Simulation summary

GdNiAs [P63/mmc] was studied in PBEsol (remark: without LO-TO splitting), where its maximum zone-center phonon frequency (no LO-TO splitting) equals 271 cm-1.

Within r²SCAN, SnPbGe2Si8 [P1, No. 1] (+2.4% biaxial strain in the (010) plane, other dimensions held) (remark: without LO-TO splitting) is found to have a maximum zone-center phonon frequency (no LO-TO splitting) of 471 cm-1.

Within PET-OMat-S (machine-learned potential), Ca3MgCu2 [P4/mmm] (+0.5% biaxial strain in the (100) plane) (remark: without LO-TO splitting) is found to have a maximum zone-center phonon frequency (no LO-TO splitting) of 194 cm-1.

Within r²SCAN, Zn3RhGa2 [Immm, No. 71] (remark: without LO-TO splitting) is found to have a maximum zone-center phonon frequency (no LO-TO splitting) of 293 cm-1.

Within PBEsol, BaHfP2O8 [P-3m1, No. 164] (+0.75% biaxial strain in the (0001) plane) (remark: without LO-TO splitting) is found to have a maximum zone-center phonon frequency (no LO-TO splitting) of 1180 cm-1.

Within HSE06, Cu2O [Pn-3m, No. 224] (+1.5% shear strain between [110] and [001]) (remark: without LO-TO splitting) is found to have a maximum zone-center phonon frequency (no LO-TO splitting) of 629 cm-1. When unstrained Cu2O (cuprite, Pn-3m) is measured, the highest zone-centre phonon is 605 cm⁻¹ (single crystal, infrared reflectance with Kramers-Kronig transformation).

Within optB88-vdW, SeO2 [C2/c, No. 15] (remark: doubtful: it relaxed to a cell whose proportions differ from the given one's by over 8%; without LO-TO splitting) is found to have a maximum zone-center phonon frequency (no LO-TO splitting) of 693 cm-1.

Within r²SCAN, PdCd [Pnma, No. 62] (remark: without LO-TO splitting) is found to have a maximum zone-center phonon frequency (no LO-TO splitting) of 181 cm-1.

Within MACE-MPA-0 (machine-learned potential), CuInSiTe4 [I-4, No. 82] (remark: without LO-TO splitting) is found to have a maximum zone-center phonon frequency (no LO-TO splitting) of 329 cm-1.

Within PET-OMat-S (machine-learned potential), NaLaVO4 [P4/nmm] (remark: not the ground state; without LO-TO splitting) is found to have a maximum zone-center phonon frequency (no LO-TO splitting) of 888 cm-1.

Ti2Sn [P6_3/mmc, No. 194] (at 8 GPa) was studied in PBEsol (remark: without LO-TO splitting), where its maximum zone-center phonon frequency (no LO-TO splitting) equals 314 cm-1.

Within r²SCAN, post-perovskite CaPtO3 (remark: without LO-TO splitting) is found to have a maximum zone-center phonon frequency (no LO-TO splitting) of 670 cm-1.

CuO [P42/mmc] was studied in PET-OMAD-S (machine-learned potential) (remark: without LO-TO splitting), where its maximum zone-center phonon frequency (no LO-TO splitting) equals 528 cm-1. As measured, CuO (monoclinic (tenorite), C2/c) has a highest zone-centre phonon of 625 cm⁻¹ (powder, 300 K, Raman spectroscopy).

Within HSE06, Na2PbGeSe4 [Cm, No. 8] (+2.25% biaxial strain in the (010) plane, other dimensions held) (remark: without LO-TO splitting) is found to have a maximum zone-center phonon frequency (no LO-TO splitting) of 277 cm-1.

Within PBEsol, MgHg4Se4Te [I-4m2, No. 119] (remark: without LO-TO splitting) is found to have a maximum zone-center phonon frequency (no LO-TO splitting) of 272 cm-1.

Within PET-OMAD-S (machine-learned potential), Cd2Si [Fm-3m, No. 225] (remark: without LO-TO splitting) is found to have a maximum zone-center phonon frequency (no LO-TO splitting) of 180 cm-1.

SnGe5C2 [R3m, No. 160] (+1.5% biaxial strain in the (0001) plane) was studied in PET-OMAD-S (machine-learned potential) (remark: without LO-TO splitting), where its maximum zone-center phonon frequency (no LO-TO splitting) equals 826 cm-1.

Within HSE06, Sc3Ni2Zn [P4/mmm] (+2.4% biaxial strain in the (100) plane) (remark: without LO-TO splitting) is found to have a maximum zone-center phonon frequency (no LO-TO splitting) of 257 cm-1.

HfTi2Mo [Immm] was studied in r²SCAN (remark: without LO-TO splitting), where its maximum zone-center phonon frequency (no LO-TO splitting) equals 247 cm-1.

α-quartz GeO2 was studied in HSE06 (remark: without LO-TO splitting), where its maximum zone-center phonon frequency (no LO-TO splitting) equals 971 cm-1. Measurements on GeO2 (P3121) find a highest zone-centre phonon of 960 cm⁻¹ (Raman).

Fe3Si [Fm-3m, No. 225] was studied in MACE-MPA-0 (machine-learned potential) (remark: without LO-TO splitting), where its maximum zone-center phonon frequency (no LO-TO splitting) equals 293 cm-1.

Within r²SCAN, Na2TlCl3 [Immm, No. 71] (remark: without LO-TO splitting) is found to have a maximum zone-center phonon frequency (no LO-TO splitting) of 182 cm-1.

InAl4P3As2 [I-4m2] was studied in LDA (remark: without LO-TO splitting), where its maximum zone-center phonon frequency (no LO-TO splitting) equals 449 cm-1.

Within r²SCAN, SnCdHg3S5 [R3m, No. 160] (remark: without LO-TO splitting) is found to have a maximum zone-center phonon frequency (no LO-TO splitting) of 274 cm-1.